{"formula": "trigonal SiC", "sg": "P3m1", "case": "+3% biaxial strain in the (10-10) plane", "expt.": "unstrained SiC (α, P63mc): electron mass = 0.6 m_e (averaged effective mass)", "xc": "DFT (r2SCAN)", "electron effective mass m* [m_e]": 0.36}
{"formula": "Lu2Si2O7", "sg": "Fd-3m", "case": "-0.5% uniaxial strain along [110]", "expt.": "unstrained Lu2Si2O7 (C2/m): optical gap = 7.15 eV (10 K, exciton peak in synchrotron VUV luminescence excitation)", "xc": "HSE06@PBE", "computed Eg^dir [eV]": 7.377}
{"formula": "hexagonal AgPtAu2", "sg": "P-6m2", "xc": "LDA (VWN)", "remark": "doubtful", "average vF [10⁵ m/s]": 9.348}
{"formula": "Ag3AsO3", "sg": "R3c", "case": "-1% biaxial strain in the (0001) plane", "xc": "DFT-PBEsol", "strain component in the direction normal to (0001) [%]": 1.107}
{"formula": "monoclinic LuYSi2O7", "sg": "C2/c", "xc": "mBJ", "mh* (harmonic average over directions) [m_e]": 3.175}
{"formula": "Au", "sg": "Fm-3m", "case": "at 16 GPa", "expt.": "Au (Fm-3m) at ambient pressure: plasma energy = 8.45 eV (Drude fit to optical data)", "xc": "DFT-PBEsol", "near-Fermi-level density of states (DOS, window half-width ≈ 0.2 eV) [states/eV per atom]": 0.271, "average vF [10⁵ m/s]": 13.71, "orientationally averaged unscreened plasma frequency [eV]": 9.270, "(ρλ)_avg over directions [10⁻¹⁶ Ω m²]": 7.971}
{"formula": "monoclinic Sr2CrOF6", "sg": "Cc", "xc": "DFT (r2SCAN)", "net spin moment [Bohr magnetons per atom]": 0.20}
{"formula": "orthorhombic BaSrHfPbO6", "sg": "Pmm2", "xc": "DFT-PBE", "remark": "doubtful", "mh* (harmonic average over directions) [m_e]": 1.300}
{"formula": "ZrSn2GeO8", "sg": "Cmm2", "xc": "DFT (r2SCAN)", "computed Eg^dir [eV]": 2.583}
{"formula": "rhombohedral InGa4AlP6", "sg": "R3", "case": "+2% biaxial strain in the (0001) plane, other dimensions held", "xc": "r2SCAN+D3(BJ)", "static dielectric constant ε0": 11.5}
{"formula": "tetragonal MnFe7N2", "sg": "P4/mmm", "xc": "DFT (r2SCAN)", "computed band gap Eg [eV]": 0.00}
{"formula": "YI3", "case": "sheet, on the lattice of SbI3", "xc": "DFT-PBEsol", "electron effective mass m* [m_e]": 1.22}